DFT results

crystal & symmetry & observed & functional & remark & result \\
\hline
cubic GaP & - & smallest direct gap 2.76 eV (E0 transition), band gap 2.25 eV (zincblende, indirect) & DFT-HSE06 & - & calculated min. direct gap 2.87 eV; calculated SOC-corrected band gap 2.22 eV \\
Fm-3m Al (110) on a Pnma Sr3SiO (100) substrate & - & - & r2SCAN+rVV10 & this method failed a lab check: work of separation & separation work 1.57 J/m2 \\
P6_3/mmc BN (0001) on an Immm CsO (011) substrate & - & - & r2SCAN+rVV10 & - & separation work 0.233 J/m2; shortest interatomic distance across the interface 3.44 Å; interface dipole potential 0.0744 eV \\
Im-3m K(100) on R-3m MgCN2(01-12) & - & - & r2SCAN+rVV10 with HSE06 band edges & this method failed a lab check: a barrier's change between two metals on one substrate & Schottky barrier Φ_n 0.888 eV; Schottky barrier Φ_p 4.14 eV \\
P2_1/m ZrTe3 (001) on a P-1 Ca2V2O7 (001) substrate & - & - & r2SCAN+rVV10 & - & shortest interatomic distance across the interface 2.97 Å; interface dipole potential 0.0474 eV \\
Pm-3m BaSnO3 (100) covered by R-3m KDyS2 (10-14) & - & - & r2SCAN+rVV10 with HSE06 band edges & 4f levels left out & VBO (KDyS2 relative to BaSnO3) 1.93 eV; CBO (KDyS2 relative to BaSnO3) 2.50 eV \\
F-43m AlAs (100) on an I-4 ZnIn2Te4 (100) substrate & - & - & r2SCAN+rVV10 & - & separation work 1.40 J/m2; shortest interatomic distance across the interface 2.40 Å; interface dipole potential 0.647 eV \\
P-3m1 SnSe2 (0001) on a P6_3/mmc SrCuAs (0001) substrate & - & - & r2SCAN+rVV10 & - & separation work 0.985 J/m2; shortest interatomic distance across the interface 2.97 Å; interface dipole potential 3.09 eV \\
rhombohedral Sr2Hf7O16 & R-3 & - & DFT-r2SCAN & - & modulus of elasticity in shear 98 GPa; Young's modulus 252 GPa \\
ScSi on AlSb(001) & - & - & r2SCAN with HSE06 band edges & this method failed a lab check: a barrier's change between two contacts on one III–V crystal; this method failed a lab check: a barrier's change between two nitrides or other such compounds on Si or Ge & Schottky barrier Φ_n 0.728 eV; Schottky barrier Φ_p 0.843 eV \\
Cmcm VB (111) on a Fm-3m Au (111) substrate & - & - & r2SCAN+rVV10 & - & separation work 2.90 J/m2; shortest interatomic distance across the interface 2.16 Å; Φ(VB) − Φ(Au) -0.554 eV \\
Fd-3m Si (111) covered by R-3 ZnTiO3 (0001) & - & - & r2SCAN+rVV10 with HSE06 band edges & - & VBO (ZnTiO3 relative to Si) -3.56 eV; CBO (ZnTiO3 relative to Si) 0.0812 eV \\
zinc blende ZnO & - & ZnO (P63mc): volume 11.90 Å³/atom (293 K, diffraction) & DFT-r2SCAN & - & average volume per atom 11.8 Å³ per atom \\
P63/mmc Re(10-10) on P21/c ZrO2(110) & - & - & r2SCAN+rVV10 with HSE06 band edges & this method failed a lab check: a barrier's change between two metals on one substrate & Schottky barrier Φ_n 1.63 eV; Schottky barrier Φ_p 3.58 eV \\
Fm-3m NbN (100) on a Pnma TcP3 (100) substrate & - & - & r2SCAN+rVV10 & this method failed a lab check: work of separation & separation work 1.80 J/m2 \\
P2_1/m HfSe3 (101) on a C2/c LaNbO4 (010) substrate & - & - & r2SCAN+rVV10 & - & separation work 0.472 J/m2; shortest interatomic distance across the interface 2.27 Å; interface dipole potential 0.943 eV \\
Fd-3m MgAl2O4 (110) on a Pbam Bi2Al4O9 (100) substrate & - & - & r2SCAN+rVV10 & - & separation work 1.29 J/m2; shortest interatomic distance across the interface 1.76 Å; interface dipole potential 0.840 eV \\
R-3c Ti2O3 (0001) on P-4m2 CdZnTe2 (100) [zincblende (110)] & - & - & r2SCAN+rVV10 with HSE06 band edges & this method failed a lab check: a barrier's change between two metals on one substrate & Schottky barrier Φ_n 0.232 eV; Schottky barrier Φ_p 1.30 eV \\
I41md NbAs(101) on 4H SiC(10-10) & - & - & r2SCAN+rVV10 with HSE06 band edges & this method failed a lab check: a barrier's change between two metals on one substrate & Schottky barrier Φ_n 1.36 eV; Schottky barrier Φ_p 1.78 eV \\
P6_3/mmc Cr2AlC (0001) on a P6/mmm YbSi2 (10-11) substrate & - & - & r2SCAN+rVV10 & - & separation work 3.73 J/m2; shortest interatomic distance across the interface 2.32 Å \\
R-3m Ba3As2O8 (01-12) on an I-42d CuGaSe2 (110) substrate & - & - & r2SCAN+rVV10 & - & separation work 0.728 J/m2; shortest interatomic distance across the interface 1.94 Å; interface dipole potential -2.04 eV \\
NbGe2 & P6222 & density 8.2 g/cm³ (CrSi2 type, x-ray density) & DFT-r2SCAN & - & volumetric mass density 8.15 g/cm^3; decomposition energy ΔE_d (compound minus competing phases) -33 meV/atom; atomisation energy per atom 5.06 eV atom⁻¹; N(E_F) 0.47 per eV per atom \\
P6_3/mmc C (0001) on a F-43m NiMnSb (111) substrate & - & - & r2SCAN+rVV10 & - & separation work 0.478 J/m2; shortest interatomic distance across the interface 2.78 Å; Φ(C) − Φ(NiMnSb) 0.225 eV \\
Rh(111) on BiOCl(001) (matlockite structure) & - & - & r2SCAN+rVV10 & - & equilibrium interface separation d_eq 2.44 Å \\
P6_3/mmc Sr (0001) on a Fm-3m BaF2 (111) substrate & - & - & r2SCAN+rVV10 & this method failed a lab check: work of separation & separation work 0.655 J/m2 \\
R-3m KYS2 (10-14) on a P6_3/mmc MoSe2 (0001) substrate & - & - & r2SCAN+rVV10 & - & separation work 0.328 J/m2; shortest interatomic distance across the interface 3.45 Å; interface dipole potential -0.242 eV \\
1T-TaS2 contact to monolayer WS2 & - & - & r2SCAN+rVV10 with HSE06 band edges & this method failed a lab check: a barrier's change between two contacts, against spectra & Schottky barrier Φ_n 1.40 eV; Schottky barrier Φ_p 0.665 eV \\
Fm-3m Cu (111) on a Pnma YCuS2 (001) substrate & - & - & r2SCAN+rVV10 & this method failed a lab check: work of separation & separation work 0.752 J/m2 \\
Sc3Si5 on AlGaAs2(110) & - & - & r2SCAN with HSE06 band edges & this method failed a lab check: a barrier's change between two contacts on one III–V crystal; this method failed a lab check: a barrier's change between two nitrides or other such compounds on Si or Ge & Schottky barrier Φ_n 0.770 eV; Schottky barrier Φ_p 0.969 eV \\
Fm-3m LaMg3(111) on I41/amd ThSiO4(110) & - & - & r2SCAN+rVV10 with HSE06 band edges & this method failed a lab check: a barrier's change between two metals on one substrate & Schottky barrier Φ_n 1.28 eV; Schottky barrier Φ_p 5.53 eV \\
I4_1md NbP (103) on a Fd-3m C (100) substrate & - & - & r2SCAN+rVV10 & - & shortest interatomic distance across the interface 1.84 Å; interface dipole potential -0.662 eV \\
Au (110) contact to monolayer HfS2 & - & - & r2SCAN+rVV10 & - & W_ad (unrelaxed) 0.727 J/m2; interfacial separation d_int 2.42 Å; work function Φ of the contact 5.04 eV; vacuum-level shift ΔE_vac upon sheet adsorption 0.0532 eV \\